DFT results

Within MACE-MPA-0 (machine-learned potential), Ti2MoCo [P4/mmm] is found to have a B<sub>0</sub> of 160 GPa.

zinc-blende ZnS [F-43m] (+1.6% isotropic strain within the (001) plane) was studied in GW (G0W0@PBE), where its computed E<sub>gap</sub> equals 3.20 eV. As measured, unstrained ZnS (β, F-43m) has a band gap of 3.66 eV.

In<sub>3</sub>Cu<sub>5</sub>O<sub>4</sub> [Pm] was studied in MACE-MPA-0 (machine-learned potential), where its lowest zone-centre optic mode frequency (negative when imaginary) equals 17.07 cm^-1.

zinc(II) oxide (ZnO) [F-43m] was studied in DFT (r2SCAN), where its average volume per atom equals 11.9 Å³ per atom. Experiment gives ZnO (P63mc) a volume of 11.90 Å³/atom (293 K, diffraction).

Within DFT (PBEsol), TaRhIr<sub>2</sub> [P4/mmm] (remark: without LO-TO splitting) is found to have a highest Γ-point phonon frequency of 214 cm^-1.

Within DFT (LDA), zinc silicon nitride (ZnSiN<sub>2</sub>) [P-6m2] is found to have a total density of states (TDOS) at E<sub>F</sub> of 0.264 states/eV per atom and a Fermi-surface average of v<sub>F</sub> of 5.606 10⁵ m/s.

TiMoC [P3m1] (uniaxial strain ∥ [0001]: +1%) was studied in DFT (PBE), where its average volume per atom equals 12.7 Å³ per atom.

Within DFT (PBE), Ga<sub>3</sub>B<sub>3</sub>N<sub>5</sub>As [Cm] (remark: doubtful) is found to have a directionally averaged hole effective mass (harmonic mean) of 0.396 m_0.

TiMo [Cmmm] (uniaxial strain ∥ [010]: -2.4%) was studied in EAM (force field) (remark: doubtful: it relaxed to a cell whose proportions differ from the given one's by over 8%), where its lowest zone-centre optic mode frequency (negative when imaginary) equals 127.8 cm^-1.

Within PBE+D3(BJ), NbW<sub>2</sub>MoS<sub>8</sub> [P3m1] (-1% isotropic strain within the (0001) plane) is found to have an average volume per atom of 17.3 Å³ per atom.

GaBAs<sub>2</sub> [P-4m2] was studied in DFT (r2SCAN), where its B<sub>0</sub> equals 100 GPa.

TaNbN2 [Pmmn] (at 5 GPa) was studied in DFT (PBE), where its maximum first-shell bond length around niobium equals 2.236 Å and its volumetric change equals -1.536 %.

Within DFT (r2SCAN), ordered Ta<sub>0.5</sub>Nb<sub>0.5</sub>MoAl<sub>6</sub> [Pmmm] (-3% isotropic strain within the (001) plane) is found to have an average volume per atom of 14.6 Å³ per atom.

SnGeSi2O8 [P1] (+3% biaxial strain in the (001) plane) was studied in DFT (r2SCAN), where its a-axis length equals 5.280 Å, its unit-cell parameter b equals 5.364 Å, its c-axis lattice parameter equals 9.008 Å, its crystal density equals 2.977 g cm⁻³, its mean NN distance equals 1.689 Å and its shortest center-to-vertex distance in the Ge coordination polyhedron equals 1.739 Å.

Within CHGNet 0.3.0 (machine-learned potential), niobium(V) oxide (Nb<sub>2</sub>O<sub>5</sub>) [Pmmn] (+2% [001] uniaxial strain, lateral dimensions fixed) is found to have a lowest zone-centre optic mode frequency (negative when imaginary) of 33.97 cm^-1.

face-centered cubic cobalt was studied in DFT (PBEsol), where its elastic stiffness c12 equals 200.7 GPa, its elastic stiffness c44 equals 166.9 GPa, its maximum local spin moment equals 1.588 μB, its Poisson's ratio (Hill) equals 0.295, its speed of sound (longitudinal, polycrystalline) equals 6.538 km/s and its transverse wave speed c<sub>T</sub> in a polycrystalline solid equals 3.527 km/s. Experiment gives Co (Fm-3m) a C12 of 160 GPa (298 K), a C44 of 92 GPa (298 K) and a Poisson's ratio of 0.337 (β (fcc), 298 K). Experiment gives Co (P63/mmc) a transverse speed of sound of 3000 m/s. Experiment gives Co (cubic close-packed (fcc), nanocrystalline, Fm-3m) an ordered moment of 1.8 μB (film, 21.6 nm, for Co, 300 K, SQUID magnetometry). Experiment gives Co (hcp, P63/mmc) a longitudinal speed of sound of 5798 m/s (polycrystal).

Within CHGNet 0.3.0 (machine-learned potential), silicon dioxide (SiO<sub>2</sub>) [I4<sub>1</sub>/amd] is found to have an energy difference ΔE with respect to the P3221 phase of 257.1 meV atom⁻¹.

Within PET-OMat-S (machine-learned potential), a two-dimensional crystal of TiSSe (both in-plane lattice constants changed by +2%) (remark: without LO-TO splitting) is found to have a highest Γ-point phonon frequency of 341 cm^-1.

cubic tricesium hexafluoroaluminate (uniaxial strain ∥ [110]: -1%) was studied in DFT (r2SCAN), where its ε(0) equals 9.0.

Within SevenNet-l3i5 (machine-learned potential), scandium mononitride (ScN) [Fm-3m] (fixed TiN cell) is found to have a B<sub>0</sub> of 423 GPa. In the lab, ScN (Fm-3m) shows a bulk modulus of 221 GPa (powder, synchrotron XRD in a diamond anvil cell to 53.9 GPa).

Ge3Si3N8 [P-6] (+0.75% biaxial strain in the (0001) plane) was studied in DFT (PBE), where its a-axis length equals 7.945 Å, its c-axis lattice parameter equals 3.006 Å, its crystal density equals 4.186 g cm⁻³, its mean NN distance equals 1.781 Å, its shortest center-to-vertex distance in the N coordination polyhedron equals 1.751 Å and its maximum first-shell bond length around nitrogen equals 1.879 Å.

NaHgP [P63mc] was studied in BLYP, where its B<sub>0</sub> equals 26 GPa.

Ba<sub>2</sub>ScTaO<sub>6</sub> [Pmm2] (-2% isotropic strain within the (010) plane) was studied in DFT (PBE), where its directionally averaged hole effective mass (harmonic mean) equals 1.608 m_0.

Within Stillinger-Weber (force field), ordered Cd<sub>0.75</sub>Zn<sub>0.25</sub>Se [Cm] is found to have a B<sub>0</sub> of 57 GPa.

Within vdW-DF-cx, ordered In<sub>0.5</sub>Ga<sub>0.5</sub>AlSe<sub>3</sub> [Cm] is found to have a m<sub>e</sub>* of 0.15 m_0.

Eu12Co6In [Im-3] was studied in PBE+U, where its average volume per atom equals 30.6 Å³ per atom.

Ba<sub>2</sub>ScNbO<sub>6</sub> [Pmm2] was studied in DFT (PBE), where its average volume per atom equals 14.5 Å³ per atom.

Within hybrid DFT (HSE06), BaAuInAs<sub>2</sub> [P3m1] (+3% [0001] uniaxial strain, lateral dimensions fixed) is found to have a computed E<sub>gap</sub> of 0.00 eV.

Within PET-MAD-S 1.6 (machine-learned potential), selenium monosulfide (SeS) [P1] (P1-ordered, unlike-pair fraction 67%) (remark: doubtful: it includes the strain energy of another functional's geometry) is found to have a formation energy of 0.07 eV/atom.

Within DFT (PBE), FeNiP [Pm] is found to have a shortest center-to-vertex distance in the Fe coordination polyhedron of 2.154 Å and a maximum first-shell bond length around iron of 2.716 Å.

L10 PtNi [P4/mmm] (at 4 GPa) was studied in SevenNet-0 (machine-learned potential) (remark: without LO-TO splitting), where its highest Γ-point phonon frequency equals 226 cm^-1.

Within r²SCAN+SOC, BeLa2Sb2Te [P-6m2] is found to have a directionally averaged hole effective mass (harmonic mean) of 0.425 m_0.